Simulation summary

formula; space group; theory; cell volume per atom [A^3/atom]; lab value
hexagonal CuCNS; P6_3mc, hexagonal; BEEF-vdW; 18.1; CuCNS (Pbca): volume 16.53 Å³/atom (diffraction)
orthorhombic SnLiTi2; Cmmm, orthorhombic; SG4; 16.8; -
monoclinic LiC2N2Br; C2/m, monoclinic; DFT-HSE06; 18.5; -
orthorhombic Ag3Cd2; Immm, orthorhombic; DFT-HSE06; 18.9; -